{"formula": "ordered AlP0.5Sb0.5", "sg": "Pmc21", "case": "uniaxially strained by -1.2% along [001]", "xc": "HSE06", "calculated energy band gap [eV]": 1.46}
{"formula": "r-boron monosulfide", "sg": "R-3m", "expt.": "a = 3.059, c = 20.371 Å (rhombohedral r-BS, hexagonal setting, powder X-ray diffraction)", "xc": "r²SCAN+D3(BJ)", "remark": "doubtful: the cell may not be fully relaxed", "c [Å]": 20.25, "crystallographic density Dx [g cm⁻³]": 2.629}
{"formula": "CsLaO2", "sg": "R3m", "xc": "r2SCAN", "volume [A^3/atom]": 21.3}
{"formula": "SrNiSnN", "sg": "P4/nmm", "xc": "r²SCAN+rVV10", "remark": "doubtful", "DOS near EF (about ±0.2 eV) [states/eV per atom]": 0.253}
{"formula": "potassium bifluoride", "sg": "R-3m", "expt.": "KHF2 (I4/mcm): refractive index 1.352 (at 589 nm, middle principal value)", "xc": "r²SCAN+D4", "mean electronic dielectric constant ε∞": 1.674, "long-wavelength index of refraction (isotropic average)": 1.294, "extraordinary minus ordinary refractive index": 0.045}
{"formula": "Sr2Mn2OS2F2", "sg": "I4/mmm", "xc": "PBEsol", "bulk modulus K [GPa]": 72}
{"formula": "YAlSi2O7", "sg": "C2", "xc": "r2SCAN", "mean Y-site bond distance (CN = 6) [Å]": 2.298}
{"formula": "AuCu7", "sg": "Fm-3m", "xc": "GFN1-xTB (tight binding)", "remark": "without LO-TO splitting", "highest phonon wavenumber at q = 0 (without LO–TO splitting) [cm⁻¹]": 158}
{"formula": "Cd3Zn3S2Te4", "sg": "Cm", "case": "biaxially strained by +1% in the (001) plane", "xc": "Stillinger-Weber (force field)", "volume [A^3/atom]": 28.2}
{"formula": "Sr2TiO3F2", "sg": "P4/nmm", "xc": "PBEsol", "bulk modulus K [GPa]": 97}
{"formula": "CaLaSi2", "sg": "Pmc21", "xc": "r2SCAN", "bulk resistivity at room temperature [uOhm cm]": 103.4}
{"formula": "MgWPt2", "sg": "P4/mmm", "xc": "HSE06", "remark": "doubtful: it includes the strain energy of another functional's geometry", "ΔEf [eV atom⁻¹]": -0.56}
{"formula": "LiCdBiF6", "sg": "P3", "xc": "AM05", "mean electronic dielectric constant ε∞": 3.114, "long-wavelength index of refraction (isotropic average)": 1.765, "extraordinary minus ordinary refractive index": 0.052}
{"formula": "Y4Ru3In", "sg": "P4/mmm", "xc": "PBEsol", "min. optical phonon freq. at Γ (imag. as negative) [cm⁻¹]": 72.47, "basal-plane resistivity due to electron-phonon scattering at 300 K [uOhm cm]": 17.09, "ρc (phonon-limited, 300 K) [uOhm cm]": 12.63, "electron-phonon coupling constant λ": 0.263, "electron mean free path λ (300 K) [nm]": 9.954}
{"formula": "GaBP2", "sg": "Pmc21", "xc": "PET-OMAD-S (machine-learned potential)", "min. optical phonon freq. at Γ (imag. as negative) [cm⁻¹]": 91.71}
{"formula": "ordered RhAsTe0.75S0.25", "sg": "Cm", "xc": "r²SCAN+D3(BJ)-ATM", "ΔEf [eV atom⁻¹]": -0.57}
{"formula": "ordered ZrSe0.75S0.25", "sg": "I4mm", "xc": "vdW-DF3-opt1", "DOS near EF (about ±0.4 eV) [states/eV per atom]": 0.616, "mixing energy relative to ZrS and ZrSe in the P4/nmm structure [meV atom⁻¹]": 13.22}
{"formula": "TaW3", "sg": "P2/m", "xc": "PBEsol+SOC", "calculated energy band gap [eV]": 0.00}
{"formula": "AlGaPSb", "sg": "Cc", "xc": "r2SCAN", "direction-averaged hole mass mh (harmonic mean) [m_e]": 0.234, "max. Γ phonon freq. (computed cell) [cm⁻¹]": 425.4, "mixing energy relative to Al2PSb and Ga2PSb in the I-42d structure [meV atom⁻¹]": 3.359}
{"formula": "GaAl4P5", "sg": "Imm2", "case": "on the lattice of GaAl4As5", "xc": "DD-r²SCANH", "calculated energy band gap [eV]": 2.66}
{"formula": "La2Pt3Si", "sg": "Pmm2", "xc": "r2SCAN", "ΔEf [eV atom⁻¹]": -1.21}
{"formula": "YSc2AlN4", "sg": "Cmmm", "xc": "PET-OMat-S (machine-learned potential)", "bulk modulus K [GPa]": 186}
{"formula": "TiAgAl5", "sg": "P4/mmm", "xc": "PBEsol", "elastic stiffness c33 [GPa]": 116.6, "elastic stiffness c44 [GPa]": 63.18, "Poisson's ratio (Voigt–Reuss–Hill average)": 0.283, "aggregate compressional wave velocity VP [km/s]": 6.334, "S-wave velocity of the polycrystalline material [km/s]": 3.487, "elastic Debye temperature θD [K]": 451.7}
{"formula": "NaAcPH", "sg": "P4/nmm", "xc": "PBEsol", "elastic Debye temperature θD [K]": 264.1}